First-principles data

AgAuS [Ima2], ordered P1 structure with 50% unlike-atom pairs by PET-OMat-S+D3(BJ) (machine-learned potential) → mean atomic volume 21.9 Å^3/atom
LiPt2Ta [P4/mmm] by WC → near-Fermi-level density of states (DOS, window half-width ≈ 0.2 eV) 0.535 states/eV per atom
AlIrLu [P-62m] by r²SCAN → near-Fermi-level density of states (DOS, window half-width ≈ 0.2 eV) 0.582 states/eV per atom
bismuth antimonate [Cmc21] by r²SCAN → B_0 119 GPa
K2PbMnV2O8 [P-3m1] by N12 (remark: doubtful) → effective mass of electrons 2.36 m0
Cu6GePd [P-6m2] by SevenNet-l3i5 (machine-learned potential) → elastic tensor component C44 32.80 GPa, ν_VRH 0.391, longitudinal wave speed c_L in a polycrystal 4.581 km s⁻¹, isotropic aggregate V_S 1.942 km s⁻¹, θ_D from the mean sound velocity 279.1 K
Ni8AuInSn2 [P3m1] by HSE → near-Fermi-level density of states (DOS, window half-width ≈ 0.4 eV) 0.435 states/eV per atom
C2H10BN [P21/c], at 1.5 GPa by r²SCAN+D3(BJ) → effective mass of electrons 1.91 m0
C10H8Br2Fe [P21], at a pressure of 2 GPa by SCAN+rVV10 → mean atomic volume 10.0 Å^3/atom; vs expt.: C10H8Br2Fe (P21) at ambient pressure: volume = 11.53 Å³/atom (100 K, diffraction)
carbon diselenide [Pa-3], at a pressure of 1.5 GPa by evGW0@PBEsol → calculated bandgap 3.85 eV
C8H7ClO2Ru [P-1], at a pressure of 4 GPa by PBEsol0 → calculated bandgap 4.59 eV
GeNV3 [Cmcm], biaxial ε_∥ = +3.6%, (001) plane by r²SCAN → longest V–X distance (X = first-shell neighbor) 2.053 Å, strain perpendicular to the (001) plane -2.844 %
GeO6V2 [C2/m], collinear AFM, moments changing sign from one (010) plane to the next by MS-B86bl → magnetic moment per atom 0.00 μB per atom
Br6Cs2Ta [Fm-3m] by HSE → lowest zone-center optical phonon frequency (negative if imaginary) 32.56 cm^-1
AlLa4Zn2 [R-3m] by WC → near-Fermi-level density of states (DOS, window half-width ≈ 0.2 eV) 1.098 states/eV per atom
AsNpTe [P4/nmm], under uniaxial strain of +3% in the [001] direction, other dimensions fixed by BEEF-vdW → near-Fermi-level density of states (DOS, window half-width ≈ 0.2 eV) 1.788 states/eV per atom, spin polarization near E_F 89.69 %, max. atomic spin moment m_s 3.744 μB, energy relative to the unstrained structure 5.420 meV atom⁻¹, tension-positive uniaxial stress 2.075 GPa
Fe3MnSi4 [R3], biaxial ε_∥ = +1.6%, (0001) plane by GGA-PBEsol → mean atomic volume 11.2 Å^3/atom
Cs3K3P2 [R-3m] by HSE → ΔE_f -0.03 eV per atom
BaI4V [P2/m], parallel spins by DFT-LDA → max. atomic spin moment m_s 2.739 μB
PdPtSi [Amm2], uniaxially strained by +1.5% along [100] by PET-OMat-S (machine-learned potential) → mean atomic volume 14.7 Å^3/atom
Fe5Hf [F-43m], biaxial ε_∥ = -1%, (001) plane by GGA-PBEsol → near-Fermi-level density of states (DOS, window half-width ≈ 0.2 eV) 0.924 states/eV per atom, spin polarization near E_F -23.12 %, max. atomic spin moment m_s 2.754 μB, magnetocrystalline anisotropy energy (positive for an easy axis) 0.009 meV atom⁻¹, magnetocrystalline anisotropy constant K (K > 0 for an easy axis) 0.113 MJ/m³, orbital part of the moment on the most strongly magnetic element 0.054 μB
Ag2AuCu5 [Amm2] by EAM (force field) → mean atomic volume 14.2 Å^3/atom
Ga3Ir2Pt [P4/mmm] by GGA-PBEsol → mean atomic volume 14.2 Å^3/atom
Ag9Cu [P4/m] by r²SCAN → unit-cell edge length a 6.438 Å, c lattice constant 4.042 Å, crystallographic density D_x 10.25 g/cm³, mean nearest-neighbour distance 2.833 Å